DFT results

With evGW0@r2SCAN, we obtain for KRbAl$_2$S$_4$ (Pm, monoclinic) a theoretical minimum vertical band gap of 5.603 eV.

Experiment gives Li0.5Ag0.5GaSe2 (alloy, I-42d) a band gap of 2.2 eV. Calculations on LiAgGa2Se4 (I-42m) with DFT-LDA yield a theoretical minimum vertical band gap of 0.686 eV.

Calculations on AlBiO$_4$ (Cmmm, orthorhombic) with HSE06 hybrid DFT yield a theoretical minimum vertical band gap of 1.637 eV.

Calculations on Y2InAlN4 (P3m1) with HSE06 hybrid DFT yield a theoretical minimum vertical band gap of 2.073 eV.

Calculations on Ba$_2$YAuO$_6$ (Fm$\bar{3}$m, cubic) with HSE06 hybrid DFT yield a theoretical minimum vertical band gap of 3.343 eV.

With DFT (PBEsol), we obtain for Al2PAs (Pmc21) (at 2 GPa) a theoretical minimum vertical band gap of 1.649 eV.

With DFT-LDA, we obtain for Ba$_2$ZrGeO$_6$ (Fm$\bar{3}$m, cubic) (with the lattice vectors of Ba$_2$ZrSnO$_6$) a theoretical minimum vertical band gap of 3.139 eV.

Calculations on Fr$_2$CdH$_4$ (I4/mmm, tetragonal) ([001]–[110] shear strain: +5.4%) with WC yield a theoretical minimum vertical band gap of 1.578 eV.

Calculations on LiGaSeS (I2$_1$2$_1$2$_1$, orthorhombic) ((001) in-plane biaxial strain of -1.5%) with GLLB-SC yield a theoretical minimum vertical band gap of 4.364 eV.

Calculations on NaLiMgSe$_2$ (I$\bar{4}$m2, tetragonal) with r2SCAN meta-GGA yield a theoretical minimum vertical band gap of 2.819 eV.

Calculations on Cd$_3$Se$_2$Te (P3m1, trigonal) ((0001) in-plane biaxial strain of +3%, no out-of-plane cell relaxation) with WC (remark: doubtful: the gap is so narrow that the bands may be crossed or inverted) yield a theoretical minimum vertical band gap of 0.120 eV.

Calculations on Ba$_2$AlNbO$_6$ (barium aluminum niobate) (Fm$\bar{3}$m, cubic) with HSE06 hybrid DFT yield a theoretical minimum vertical band gap of 4.620 eV.

Calculations on Sr$_2$ScO$_3$Cl (P4/nmm, tetragonal) with r2SCAN+D3(BJ)-ATM yield a theoretical minimum vertical band gap of 4.878 eV.

Calculations on Al3P2Sb (I-4m2) (+2% biaxial strain in the (001) plane) with DFT-LDA yield a theoretical minimum vertical band gap of 1.082 eV.

With r2SCAN meta-GGA, we obtain for ScInSe2O6F2 (Pm) a theoretical minimum vertical band gap of 4.202 eV.

In experiments on unstrained GaAs0.25Sb0.75 (alloy, F-43m), the band gap is 0.68 eV (polycrystal, 300 K, optical). Calculations on Ga$_4$AsSb$_3$ (P$\bar{4}$m2, tetragonal) (with the lattice vectors of Al$_4$AsSb$_3$) with HSE06 hybrid DFT yield a theoretical minimum vertical band gap of 0.568 eV.